Compound, Space group, Case, Functional, Remark, Result, measured
CaPtAs, Pmc21, "(110) surface, 11.7 Å film", EV93, -, calculated VBM–CBM gap 0.3 eV, "bulk CaPtAs (I41md): band gap = 0 eV (a metal, no gap)"
Ga6PAs5, P-4m2, "neutral phosphorus antisite on the arsenic site (site 2 of 3), 24-atom cell", HSE06 hybrid DFT, -, calculated maximum gap around the Fermi energy 1.612 eV; calculated energy gap between occupied and unoccupied states 1.612 eV, -
rutile-type RuO2, -, -, r2SCAN+D3(BJ)-ATM, -, DOS near E_F (about ±0.4 eV) 0.592 states/eV per atom, -
GeSi3, Pmm2, "neutral Ge-on-Si antisite (next to 1 Ge and 3 Si), 32-atom cell", DFT (PBEsol), -, calculated energy gap between occupied and unoccupied states 0.077 eV, -
Co2Pt3Ni, P1, -, r2SCAN meta-GGA, -, magnetic moment per atom 1.0 μB per atom, -
VNbCSn, P-3m1, "Mo substituting for V, 1 in 8", r2SCAN meta-GGA, -, substitution energy 0.8 eV, -
Al2VHf3C2, P3m1, -, HSE06 hybrid DFT, -, DOS near E_F (about ±0.2 eV) 0.307 states/eV per atom, -
Ti13Ba2O22, Cmce, "carbon atom occupying an oxygen lattice site (site 5 of 7), 1 in 44", DFT-LDA, doubtful: it includes the strain energy of another functional's geometry, substitution energy 5.8 eV, -
B2S2O9, C2, "free-standing 2D crystal, 2 layers", HSE06+D3, -, calculated minimum direct energy gap 9.490 eV, -
ZnPd2Si2, C2/m, -, HSE06 hybrid DFT, -, volume 16 Å^3/atom, -
SnCa2S4, Pbam, "(100) surface, 7.0 Å film", r2SCAN+D3(BJ), -, IP 5.5 eV, -
Ru6NbTa2Ti3, I4mm, "neutral titanium vacancy (site 3 of 3), 24-atom cell", HSE06 hybrid DFT, -, DOS near E_F (about ±0.4 eV) 0.311 states/eV per atom, -
CdZn5S2Se4, P1, "As substituting for Se (site 2 of 4), 1 in 8", DFT-LDA, doubtful, total magnetic moment per cell 0.001 Bohr magnetons; maximum spin magnetic moment on a single atom 0.000 Bohr magnetons, -
Ti3SrBa2O9, Cm, "potassium atom occupying a barium lattice site, 1 in 4", HSE06 hybrid DFT, -, calculated maximum gap around the Fermi energy 3.327 eV; calculated energy gap between occupied and unoccupied states 0.000 eV, -
AsSb3P2, Cm, -, r2SCAN+D3(BJ), -, density 5.209 g/cc; average nearest-neighbor distance ⟨d_NN⟩ 2.584 Å; a-axis length 11.55 Å; cell parameter along the b axis 3.825 Å; unit-cell parameter c 8.399 Å; β (conventional cell) 120.4 deg, -
Sn12AuPd6, R-3, "neutral tin vacancy (4-fold site), 38-atom cell, from the pure elements", DFT (PBEsol), doubtful, formation energy 1.4 eV, -
CuAg4S2, R-3m, "(0001) surface, 21.3 Å film", DFT (PBEsol), -, electron work function 4.6 eV, -
V, Fd-3m, "(001) surface, 8.0 Å film", DFT (PBEsol), -, DOS near E_F (about ±0.2 eV) 1.212 states/eV per atom, -
Ni5Pt4Fe3Mn, Cm, -, r2SCAN meta-GGA, -, formation energy -0.2 eV/atom, -
In2Y6NO, Fm-3m, -, HISS, -, ν_VRH 0.207, -
TaGe, P213, "(001) surface, 12.7 Å film", r2SCAN+SOC, doubtful: it includes the strain energy of another functional's geometry, surface energy per unit area 2.0 J m-2, -
TaGe2, P6_222, -, DFT (PBEsol), -, DOS near E_F (about ±0.2 eV) 0.365 states/eV per atom, -
Zr4C3O, Cmmm, -, SevenNet-0 (machine-learned potential), -, compression modulus 239 GPa, -
Sc2S3, P-3m1, "free-standing 2D crystal, 3 layers", DFT-LDA, -, electron affinity χ 5.4 eV, -
AgFeSc2, P4/mmm, "(110) surface, 4.4 Å film", HSE06 hybrid DFT, doubtful, electron work function 2.9 eV, -
NaCl-type HfC, -, "rhenium atom occupying a hafnium lattice site, 1 in 16", r2SCAN meta-GGA, -, "a-axis length 4.614 Å; doped-site bond distance d_avg, averaged over the 6 nearest neighbours 2.252 Å; volumetric strain based on volume per atom -1.703 %", -
PtAu3, I4/mmm, -, DFT-LDA, doubtful: it includes the strain energy of another functional's geometry, formation energy 0.1 eV/atom, -
MoCuO4-III, P-1, "arsenic atom occupying a copper lattice site, 1 in 4", r2SCAN meta-GGA, not the ground state, substitution energy -0.1 eV, -
MnBaP2Se8, P-3, "(10-10) surface, 15.8 Å film", r2SCAN meta-GGA, -, maximum spin magnetic moment on a single atom 3.501 Bohr magnetons, -
InAgYCa, F-43m, "neutral silver vacancy, 32-atom cell, from the pure elements", PET-OMat-S (machine-learned potential), -, formation energy 1.2 eV, -
Ba3ScBi2O9, P-3m1, "In substituting for Bi, 1 in 4", DFT-LDA, "doubtful: the average over energy may be far from the value at the Fermi level itself, and can even change the other way", DOS near E_F (about ±0.4 eV) 0.226 states/eV per atom, -
beta-TaNO, P21/c, -, r2SCAN meta-GGA, -, a-axis length 4.971 Å; cell parameter along the b axis 5.035 Å; unit-cell parameter c 5.186 Å; β (conventional cell) 99.63 deg, "a = 4.967, b = 5.035, c = 5.183 Å (baddeleyite (monoclinic), 300 K, powder XRD, on the paper's own axes)"